We ran DFT (r2SCAN) on ZrAl (P6mm) (remark: the magnetic order is undecided) and found that its net magnetic moment is 0.0 μB per atom.
We ran DFT-PBEsol on monoclinic lanthanum chromium carbide La₂Cr₂C₃ (C2/m) and found that its density is 6.74 g/cm³ and its states at Fermi level is 0.64 per eV per atom.
We ran r²SCAN+rVV10 on cotunnite-type BaI₂ and found that its bulk modulus is 24 GPa.
We ran r²SCAN+U linear response, Monte Carlo on orthorhombic lithium nickel iron oxide Li₄Ni₃Fe₄O₁₁ (Imm2) (transition: Néel) and found that its Néel temperature by linear response is 495 K.
We ran r²SCAN+U on tetragonal V₂(PO₄)₂F₃ (I4mm) and found that its calculated band gap is 0.4 eV.
We ran r²SCAN+U fit to orders on hexagonal cesium manganese chloride CsMnCl₃ (P6₃/mmc) (transition: Néel) and found that its Curie-Weiss temperature by the fit to orders is -98 K. Experiment gives CsMnCl3 (trigonal, R-3m) a Curie-Weiss temperature of -145 K.
When Sc2TiAlC4 (Immm) is calculated with DFT (r2SCAN), the volume is 11 Å³ per atom.
We ran DFT-PBE on hexagonal lithium zirconium antimonide LiZr₅Sb₃ (P6₃/mcm) and found that its formation energy is -0.6 eV per atom.
When orthorhombic barium iron oxide BaFe₂O₄ (Ama2) (transition: Néel) is calculated with r²SCAN+U+rVV10 fit to orders, mean field, the mean-field Néel temperature by the fit to orders is 1307 K.
We ran r²SCAN0 on cubic cesium lithium lanthanum fluoride Cs₂LiLaF₆ (Fm3̄m) and found that its calculated band gap is 10.5 eV.
When monoclinic NaNO₃ (Cc) is calculated with DFT (r2SCAN), the volume is 12 Å³ per atom. Measurements on NaNO3 (R-3c) find a volume of 12.69 Å³/atom (diffraction).
When tetragonal potassium cobalt arsenide KCoAs (P4/nmm) is calculated with DFT (r2SCAN), the volume is 27 Å³ per atom.